{"compound": "RbKS", "space_group": "F-43m", "method": "r²SCAN", "frequency of the lowest Γ-point optical mode (negative values denote imaginary frequencies) [cm⁻¹]": 106.6}
{"compound": "As1 Zr2", "space_group": "#139", "system": "at 16 GPa", "method": "PBEsol", "calculated Eg [eV]": 0.00}
{"compound": "Ag5 Cd1", "space_group": "#123", "method": "r²SCAN", "basal-plane ρe-ph at 300 K [μΩ·cm]": 2.980, "c-axis electron-phonon resistivity at 300 K [μΩ·cm]": 2.974, "electron-phonon coupling strength λ": 0.193, "mean free path of electrons at 300 K [nm]": 33.01}
{"compound": "antifluorite Mg2Ge", "space_group": "#225", "method": "PET-OMAD-S (machine-learned potential)", "longitudinal sound speed in the polycrystalline material [km/s]": 5.526, "transverse elastic wave velocity in the polycrystal [km/s]": 3.357, "Debye temperature derived from elastic moduli [K]": 397.6, "measured": "Debye temperature = 492 K (from elastic constants measured by sound velocities at 80-300 K)"}
{"compound": "In1 Sn1 Zn1", "space_group": "#129", "method": "PBEsol", "formation energy [eV per atom]": 0.12}
{"compound": "Co2 Gd2 Ge1 Si5", "space_group": "#38", "method": "PBEsol", "unit cell dimension a [Å]": 5.735, "unit cell dimension b [Å]": 5.728, "length of lattice vector c [Å]": 9.527, "mass density [g/cm³]": 6.849, "average nearest-neighbour interatomic distance [Å]": 2.364}
{"compound": "Ru1 Ti2", "space_group": "#139", "method": "PBEsol", "remark": "doubtful", "ħω_p (directional average) [eV]": 4.650}
{"compound": "N1 Sc1 Sn1 Zr1", "space_group": "#164", "system": "on the lattice of ScTiSnN", "method": "PBEsol", "basal-plane ρe-ph at 300 K [μΩ·cm]": 11.00, "c-axis electron-phonon resistivity at 300 K [μΩ·cm]": 33.14, "electron-phonon coupling strength λ": 0.238, "mean free path of electrons at 300 K [nm]": 12.01}
{"compound": "Ac1 Ag1 O1 Se1", "space_group": "#129", "system": "+0.5% biaxial strain in the (110) plane", "method": "r2SCAN+D3(BJ)", "frequency of the lowest Γ-point optical mode (negative values denote imaginary frequencies) [cm⁻¹]": 43.51, "mean electronic dielectric constant ε∞": 6.366, "directionally averaged long-wavelength refractive index": 2.523}
{"compound": "MgCdZn2Se2S2", "space_group": "C2", "method": "HSE06", "calculated smallest direct gap [eV]": 2.715}
{"compound": "Br2 Cd1 Cl4 Rb1 Sb1", "space_group": "#5", "method": "r²SCAN", "remark": "doubtful", "CBM effective mass [m0]": 1.33}
{"compound": "NaLiCdO2", "space_group": "C2/m", "system": "+2.25% biaxial strain in the (001) plane, other dimensions held", "method": "LDA", "calculated Eg [eV]": 0.99}
{"compound": "As1 Bi2 S2", "space_group": "#12", "method": "r2SCAN+D4", "remark": "doubtful: it includes the strain energy of another functional's geometry", "formation energy [eV per atom]": -0.32}
{"compound": "Al1 In1 Si2 Sr2 Zn4", "space_group": "#5", "method": "rMS-RPBEl", "formation energy [eV per atom]": -0.26}
{"compound": "MgY2ScO", "space_group": "P4/mmm", "method": "SCAN+rVV10", "V/N [Å³ per atom]": 20.8}
{"compound": "IrPdCuAl", "space_group": "F-43m", "system": "+0.5% uniaxial strain along [110]", "method": "GAM", "density of states N(E) averaged over approximately EF ± 0.2 eV [states/eV per atom]": 0.382, "average Fermi velocity [10⁵ m/s]": 5.305, "strain energy [meV/atom]": 0.224, "uniaxial stress (tension positive) [GPa]": 1.188}
{"compound": "O6 Pb1 Sc2 Sn1", "space_group": "#146", "method": "HSE06", "unit cell dimension a [Å]": 5.531, "length of lattice vector c [Å]": 14.73, "mass density [g/cm³]": 6.533, "average nearest-neighbour interatomic distance [Å]": 2.093, "d_min(Sn–first shell) [Å]": 2.067, "maximum first-shell bond length around tin [Å]": 2.113}
{"compound": "YCu2Ag2Zn2", "space_group": "Imm2", "method": "PET-OMat-S (machine-learned potential)", "transverse elastic wave velocity in the polycrystal [km/s]": 1.772, "Debye temperature derived from elastic moduli [K]": 232.7}
{"compound": "Br8 Hf1 Zr1", "space_group": "#3", "method": "MACE-MPA-0+D3(BJ) (machine-learned potential)", "G_VRH [GPa]": 7.14, "polycrystalline Young's modulus (Hill) [GPa]": 17.70, "highest phonon frequency at q = 0 for the cell used in the calculation [cm⁻¹]": 283.6, "formation energy referenced to the P2/c phases of ZrBr4 and HfBr4 [meV/atom]": -0.626, "VRH Poisson's ratio": 0.240}
{"compound": "Br1 I5 Ir1 Li1 Rb2", "space_group": "#8", "method": "r²SCAN", "formation energy [eV per atom]": -1.21}
{"compound": "Ge1 Rh4 Si1 Ti2", "space_group": "#65", "method": "PBEsol", "remark": "doubtful: it relaxed to a cell whose proportions differ from the given one's by over 8%", "B0 [GPa]": 234}
{"compound": "Ba2 O1 P2 Pb2", "space_group": "#139", "method": "MACE-MPA-0 (machine-learned potential)", "V/N [Å³ per atom]": 28.4}
{"compound": "Cd2Zn2SeS3", "space_group": "C2", "method": "PET-OMAD-S (machine-learned potential)", "V/N [Å³ per atom]": 22.6}
{"compound": "RuCuIn", "space_group": "P4/nmm", "method": "HSE06", "frequency of the lowest Γ-point optical mode (negative values denote imaginary frequencies) [cm⁻¹]": 69.52}